- ZnHg3S2Te2 (P3m1): PBEsol (remark: doubtful: the cell and its end members may not have kept one structure) energy of mixing from Zn2STe and Hg2STe in the P3m1 structure 2.002 meV/atom
- YAlN2 (P4/mmm, #123): PBE elastic constant C44 144.0 GPa
- SnGe3Si2N8 (Pm), V substituting for Ge (site 1 of 3), 1 in 6: PBEsol+U net spin moment of the cell 1.001 μB, largest spin moment on one atom 1.016 μB
- Si4Ge3C (P-43m, #215): SCAN volume 17.9 Å³ per atom
- Mg2AgZn (Fm-3m): r²SCAN density of states within about 0.4 eV of the Fermi level 0.249 states/eV per atom
- ordered Ge0.25Si0.75 (C2, #5), neutral interstitial F, Si-rich case, periodic cell with 24 atoms: PBEsol formation energy -2.38 eV
- ordered Hf0.5Ti0.5O2 (P4/nbm, #125): MACE-MPA-0 (machine-learned potential) volume 10.6 Å³ per atom
- CuRh2Se4 (I41/amd): AM05 density of states within about 0.4 eV of the Fermi level 0.457 states/eV per atom
- HfZr5CN5 (Cm, #8): WC (remark: doubtful: it includes the strain energy of another functional's geometry) formation energy -2.00 eV per atom
- LaCeO2Te (I4mm, #107): PBE spin polarisation near the Fermi level 99.91 %, largest spin moment on one atom 0.873 μB
- CaAg4Bi2 (R-3m, #166), (10-10) surface, 5.6 Å thin film: MACE-MPA-0 (machine-learned potential) surface energy 0.47 J/m²
- cubic LiI: PBE formation energy -1.30 eV per atom [experiment: formation enthalpy -64.6 kcal/mol (NaCl type, 298 K)]
- Ge (R-3m, #166), substitutional Ga, doped with 12.5% gallium and biaxially strained by +1.6% in the (111) plane: PBE lattice constant a 4.141 Å, lattice constant c 9.909 Å, mean distance from the doped site to its 4 nearest neighbours 2.506 Å, change in volume per atom -0.194 %
- PbO (Pmn21), sheet, 1 layer: PBE+D3(BJ) hole mass (harmonic mean over directions) 0.599 m_e
- Hf2CoCuGe2 (R3m, #160), (11-20) surface, 8.2 Å thin film: HSE06 (remark: doubtful: the step to a band edge, which was taken from another method's bands, may not hold here) electron affinity 3.89 eV
- Remeika phase La3Co4Sn13, neutral Sn-site vacancy (12-fold site), 40-atom cell, chemical potentials of the pure elements: LDA (remark: doubtful: it includes the strain energy of another functional's geometry) formation energy 0.27 eV
- CuO (P4_2/mmc, #131), (101) surface, 7.7 Å thin film: PBE+D3(BJ) calculated band gap 0.00 eV
- PtS2 (P-3m1, #164), two-dimensional structure, layer count 3: HSEsol ionization potential 5.88 eV
- AlIn2GaTe4 (I222, #23): PBEsol highest zone-centre vibration of the computed cell 198.1 cm⁻¹
- RuAl2 (I4/mmm, #139), (110) surface, 17.8 Å thin film: MACE-MPA-0 (machine-learned potential) surface energy 1.42 J/m²
- ordered Ga0.5Al0.5Sb (R3m, #160), (11-20) surface, 8.7 Å thin film: PET-MAD-S 1.6 (machine-learned potential) surface energy 0.62 J/m²
- PdNiGe2 (P2_1/m, #11): MACE-MPA-0 (machine-learned potential) formation energy -0.37 eV per atom
- ordered In0.5Ga0.5Se (R3m, #160), two-dimensional structure, layer count 4: LDA (remark: doubtful) electron affinity 4.80 eV
- NbMnGe4, (100) thin film, ~8 Å slab cut parallel to {001} of the tetragonal parent structure, with Pb occupying the outermost Ge sites: PBE density of states within about 0.2 eV of the Fermi level 0.840 states/eV per atom, spin polarisation near the Fermi level -17.62 %, largest spin moment on one atom 2.613 μB
- TaWMo (Fmm2, #42): PET-OMat-S (machine-learned potential) volume 16.6 Å³ per atom
- WSSe (P-3m1, #164), two-dimensional structure, layer count 5: PBE calculated smallest direct gap 1.763 eV [experiment: WSSe (alloy, P63/mmc): optical gap 1.77 eV (1 layer, micro-photoluminescence peak)]
- FeTi2P2Cl2 (P1, #1), Se incorporated on the P sublattice (4-fold site), site fraction 1/8: PBEsol (remark: doubtful: the cells may be in different spin or electronic states, so their differences needn't come from the stated change) change in volume per atom 5.684 %
- Mg2GeSiO6 (R3), neutral Si-on-Mg antisite (site 2 of 2), 40-atom cell: PBEsol0 calculated gap between filled and empty levels 3.787 eV
- NiAgIn3 (P3m1, #156), (11-20) surface, 7.0 Å thin film: PBE density of states within about 0.2 eV of the Fermi level 0.479 states/eV per atom
- SnSiO4 (Cmmm), (010) surface, 6.4 Å film: PBE0@PBE calculated smallest direct gap 4.238 eV
- TaMoS4 (C2/m, #12), two-dimensional structure, layer count 2: LDA calculated band gap 0.00 eV
- Ga2Al3Sb5 (C2), Si substituting for Ga, 1 in 6: r²SCAN lattice constant a 13.79 Å, lattice constant b 6.178 Å, lattice constant c 9.754 Å, mean distance from the doped site to its 4 nearest neighbours 2.642 Å, change in volume per atom 0.617 %